DFT results

IrPS (Pca21)
functional: DFT (r2SCAN)
bulk modulus: 202 GPa

InP:Zn ([Zn] = 1×10¹³ cm⁻³, ε = +0.6%)
functional: VASP (r²SCAN)
binding energy: 38.0 meV
rms radius: 2.64 nm
freeze-out temperature: 45.0 K

GaIr (P213)
functional: DFT (r2SCAN)
energy of formation: -0.4 eV/atom
expt.: GaIr (Pm-3m): formation enthalpy -86.6 kJ/mol (298 K, direct synthesis calorimetry)

HO-Si-CH2-Si-NH2 dimer structure
functional: DFT (PBE)
ionisation energy: 3.94 eV

(10-13) AcBrS surface (P63mc)
functional: r²SCAN+rVV10
surface energy: 0.5 J/m2

GaSb containing 10^17.3 Be atoms/cm³, grown at 500 °C and anion richness 0.2 (0 = anion-poor, 1 = anion-rich)
functional: our DFT code (r²SCAN)
log10 of the holes per cm³: 19.04
log10 of the solubility per cm³: 19.89
supersaturation: -0.534 eV

rock-salt SY
functional: r²SCAN+rVV10
energy of formation: -2.3 eV/atom

AcCuSe2 (P21/c)
functional: DFT (r2SCAN)
density: 7.41 g/cm³
energy above competing phases: 16 meV/atom
cohesive energy: 4.66 eV/atom

Cl–Si–CH2–Si–CH3 dimers at +1.5% strain
functional: DFT (PBE)
strain and crowding energy: 0.97 eV per dimer
ionisation energy: 4.58 eV

Cl3MgTl (Pnma)
functional: a hybrid's calculation of manganese's light (HSE06 ΔSCF on r²SCAN+U's structure, scaled to measurement)
energy of Mn²⁺'s emission: 2.14 eV

beryllium-doped CuGaSe2 with a dopant concentration of 10^20.2 cm⁻³, annealed at 600 °C after growth at 950 °C, an anion share of 1, a copper share of 1 and a hydrogen partial pressure of 10^0 bar
functional: HSE (33% exact exchange)
acceptor level: 0.0408 eV

LaIn3 (Pm-3m)
functional: r²SCAN+rVV10
net moment: 0.0 μB/atom

(1 1 -1) B2C2LaTh surface (P2/m)
functional: DFT (r2SCAN)
work function: 2.6 eV

TaC/HfO2(2.5 nm)/SiO2(0.5 nm) MOS structure whose oxygen and contact planes respectively contain 3 N and 4 V
functional: Tsu-Esaki tunnelling with the PBEsol/HSE06 barrier and PBEsol band mass
log10 of the gate leakage: -5.22 A/cm²

AlO6Sc3 (R-3)
functional: PBE0
computed band gap: 7.1 eV

0.5 µm of In4AsP3, doped to 5e16 cm⁻³
functional: VASP (mBJ)
breakdown voltage: 23.9 V
log10 of the tunnelling current at breakdown: -7.08 A/cm²
electrons' ionisation threshold: 3.17 eV
electrons' drift velocity at breakdown: 0.500 10⁷ cm/s

BaCuLaO4 (I4mm)
functional: DFT (PBEsol)
energy of formation: -2.3 eV/atom

Ca2SmNi2 (C2/m)
functional: DFT (r2SCAN)
energy of formation: -0.2 eV/atom

PtReRh2 (Pmma)
functional: DFT (r2SCAN)
density: 17.04 g/cm³
energy above competing phases: 28 meV/atom
cohesive energy: 6.16 eV/atom
states at Fermi level: 0.97 per eV per atom

WTc2Ge (Fm-3m)
functional: r²SCAN+rVV10
net moment: 0.0 μB/atom

LuNaO2 (C2/m)
functional: hybrid DFT (HSE06)
computed least direct gap: 5.64 eV

AsGe9 (P3m1)
functional: DFT (PBEsol)
volume: 22 Å³/atom

B1 CaS
functional: DFT (r2SCAN)
bulk modulus: 61 GPa
expt.: bulk modulus 64 GPa

trirutile-type Bi2MgO6
functional: hybrid DFT (HSE06)
computed band gap: 1.0 eV
expt.: optical gap 1.8 eV (at an unstated temperature, on a degenerate n-type polycrystal)

AuCaSn (F-43m)
functional: DFT (r2SCAN)
density: 7.57 g/cm³
energy above competing phases: 90 meV/atom
cohesive energy: 3.63 eV/atom
states at Fermi level: 0.69 per eV per atom

B6Cd2Hf5Sn3 (R3m)
functional: DFT (r2SCAN)
net moment: 0.0 μB/atom

Na3FeO4 (C2/m)
functional: r²SCAN+U
remark: the magnetic order is undecided
largest atomic moment: 2.84 μB
magnetisation: 0.45 T
size of the spin polarisation at Fermi level: 40 %
lead of parallel spins over the best other order: 0.0 meV per magnetic atom

tetragonal AgInS2
functional: DFT (r2SCAN)
net moment: 0.0 μB/atom

BaO6Ta2 (P-31m)
functional: hybrid DFT (HSE06)
computed least direct gap: 6.13 eV
expt.: BaO6Ta2 (tetragonal, P4/mbm): band gap 3.8 eV

Cl2FeGaO2 (P21)
functional: r²SCAN+U+rVV10
net moment: 0.0 μB/atom

ThN2H2 (P21/c)
functional: r²SCAN+rVV10
energy of formation: -1.1 eV/atom

NV (q = −1) in diamond in the strain state (0%, +1%, −1%)
functional: our DFT code (PBE, 216 sites)
zero-field splitting D: 2227 MHz
rhombic splitting E: 6.66 MHz
contact coupling a of ¹³C at C1: 119 MHz
dipolar coupling b of ¹³C at C1: 26.1 MHz